First-principles data

Formula & Space group & Case & Method & Remark & Volume [Å³ per atom] & lab value \\
\hline
CGaTaZr & P$\bar{3}$m1, #164 & P$\bar{3}$m1 atomic arrangement with 17% mixed pairs & r²SCAN & - & 15.5 & - \\
Ag$_2$MgSe$_2$SnTe$_2$ & C2, #5 & - & PBEsol & - & 29.6 & - \\
Cs2NaZnF6 & Fm-3m & -1% biaxial strain in the (111) plane & r²SCAN & - & 16.3 & - \\
Br$_2$Cl$_2$K$_2$Mg & I4/mmm, #139 & - & r2SCAN+SOC & - & 28.9 & - \\
PbPtTi & F$\bar{4}$3m, #216 & - & PET-OMAD-S (machine-learned potential) & - & 20.4 & - \\
Au$_2$GdSi$_2$ & P4/nmm, #129 & - & HSE06 & - & 18.8 & Au2GdSi2 (I4/mmm): volume 18.30 Å³/atom (diffraction) \\
Cs$_{2}$TiCl$_{4}$IBr & I4mm & - & MACE-MPA-0 (machine-learned potential) & - & 36.9 & - \\
Cr$_2$Mo$_3$ & P4/mmm, #123 & +2.4% uniaxial strain parallel to [001] & r²SCAN & - & 14.1 & - \\
CdInSbTe & R3m & - & HSE06 & - & 35.1 & - \\
BiCaIn$_2$ & P4/mmm, #123 & - & LAK & - & 30.2 & - \\
ordered Cd$_{0.5}$Hg$_{0.5}$Se & Fd$\bar{3}$m, #227 & - & PET-OMAD-S (machine-learned potential) & - & 22.6 & - \\
PTa & I4$_1$md, #109 & (100) in-plane biaxial strain of +3% & PBEsol & - & 16.0 & - \\
BaSr2CaZr2Ti2O12 & R3m & - & rigid-ion Morse (force field) & - & 13.2 & - \\
CoNiTa$_4$ & F222, #22 & - & EAM (force field) & - & 15.6 & - \\
AuCuIn$_2$Pb$_4$ & P3m1, #156 & - & PBEsol & - & 26.2 & - \\
Co$_2$Fe$_3$Pt & P$\bar{3}$m1, #164 & - & r²SCAN & - & 12.4 & - \\
AgAlO$_2$ & R3m, #160 & - & vdW-DF2 & - & 13.7 & AgAlO2 (P63/mmc): volume 11.09 Å³/atom (diffraction) \\
CdCu$_2$GeTe$_4$ & I$\bar{4}$2m, #121 & (001) in-plane biaxial strain of -1.2% & HSE06 & - & 28.6 & - \\
Ag$_2$Ta$_5$V & P$\bar{4}$m2, #115 & - & r²SCAN & - & 17.3 & - \\
La2Co4SiGeN2 & Amm2 & spins ferromagnetic & r²SCAN & doubtful & 14.3 & - \\
titanite-type CaGe$_2$O$_5$ & C2/c, #15 & (100) in-plane biaxial strain of +1.2% & PET-OMat-S+D3(BJ) (machine-learned potential) & - & 11.8 & unstrained CaGe2O5 (P1): volume 11.28 Å³/atom (diffraction) \\
Ni3AgSn2Sb & Cm & -1.5% biaxial strain in the (100) plane & HSE06 & - & 17.0 & - \\
β-cristobalite O$_2$Si & I$\bar{4}$2d, #122 & - & SCAN+rVV10 & - & 14.7 & O2Si (P3121): volume 12.58 Å³/atom (diffraction) \\
Mo$_2$Ti & P6$_3$/mmc, #194 & - & HSE06 & - & 16.5 & - \\
SnTi$_2$ & P6$_3$/mmc, #194 & (10$\bar{1}$0) in-plane biaxial strain of -1.2% & r2SCAN+SOC & - & 17.8 & unstrained SnTi2 (P63/mmc): volume 17.81 Å³/atom (diffraction) \\
AuCl$_3$ & P2$_1$/c, #14 & under an applied pressure of 2 GPa & rev-vdW-DF2 & - & 23.2 & AuCl3 (P21/c) at ambient pressure: volume 26.81 Å³/atom (diffraction) \\
CsGeN & P4/nmm, #129 & - & HSE06 & - & 35.6 & - \\
ordered W$_{0.5}$Mo$_{0.5}$Se$_{1.5}$Te$_{0.5}$ & P$\bar{3}$m1, #164 & - & rev-vdW-DF2 & - & 21.7 & - \\
Li$_2$O$_3$Si & Cmc2$_1$, #36 & - & LDA & - & 9.6 & volume 9.83 Å³/atom (298 K, diffraction) \\
C$_3$H$_{12}$AlN & R3m, #160 & under an applied pressure of 3 GPa & r2SCAN+D3(BJ) & - & 7.8 & - \\
CaSe$_4$W & P2/c, #13 & - & HSE06 & - & 25.5 & - \\
AgCu$_3$V$_6$ & Amm2, #38 & (100) in-plane biaxial strain of +1% & r²SCAN & - & 13.3 & - \\